DFT (PBEsol) gives Al3P2As (C2/m) (remark: without LO-TO splitting) a highest phonon wavenumber at q = 0 (without LO–TO splitting) of 454 cm⁻¹.
hybrid DFT (HSE06) gives Zr2VMn (R-3m) (on the lattice of Zr2VW) a magnetization M of 0.95 μB/atom.
DD-r²SCANH predicts that Rb2CuAgZn2Se4 (C2/m) has a calculated Eg^dir of 3.362 eV.
When CoSn2 (I4/mcm) is measured, the volume is 18.42 Å³/atom (diffraction). DFT (PBEsol) predicts that CoSn2 (I4/mcm) has a cell volume per atom of 17.7 Å³ per atom.
DFT (PBEsol) predicts that ordered Rb1.5K1.5TeF (Fmmm) has a calculated Eg of 2.18 eV.
DFT (r2SCAN) predicts that Mg6NiPtPd4 (I4/mmm) (+0.8% [001] uniaxial strain) has a mean transverse normal strain of -0.300 %.
DFT (PBEsol) predicts that SrMgSbH (P3m1) has an average electron effective mass of 0.26 m_0.
PBEsol+U+SOC gives ZnIrF6 (R-3) a density of states within about 0.2 eV of the Fermi energy of 0.692 states/eV per atom and a maximum atom-resolved spin moment of 0.015 μB.
DFT-LDA predicts that GaAsO3 (R3m) has a heat of formation of -1.71 eV atom⁻¹.
rev-vdW-DF2 gives Mo2GeSn (R-3m) a heat of formation of 0.85 eV atom⁻¹.
B3LYP+SOC gives BeZnSeTe (R3m) a calculated Eg of 2.03 eV.
PET-MAD-S 1.6 (machine-learned potential) predicts that MgPdTe (F-43m) has a vL (polycrystal) of 4.145 km/s, a transverse acoustic velocity vT in polycrystalline form of 2.071 km/s and a Debye temperature (elastic) of 248.3 K.
In the lab, BN (hexagonal (layered), P63/mmc) shows a smallest direct gap of 6.42 eV (film, 300 K, photocurrent excitation spectroscopy). GFN1-xTB (tight binding) gives h-BN (strained +4.5% in shear between [0001] and [1-100]) a calculated Eg^dir of 3.937 eV.
PET-OMat-S (machine-learned potential) gives Re3FeB4 (Pm) a heat of formation of -0.18 eV atom⁻¹.
DD-r²SCANH predicts that MgZnS2 (I-42d) (at 3 GPa) has a calculated Eg of 5.00 eV.
In the lab, MgGeN2 (Pna21) shows a band gap of 4.28 eV (film, optical transmittance). DFT (r2SCAN) predicts that MgGeN2 (R3m) has a calculated Eg^dir of 0.614 eV.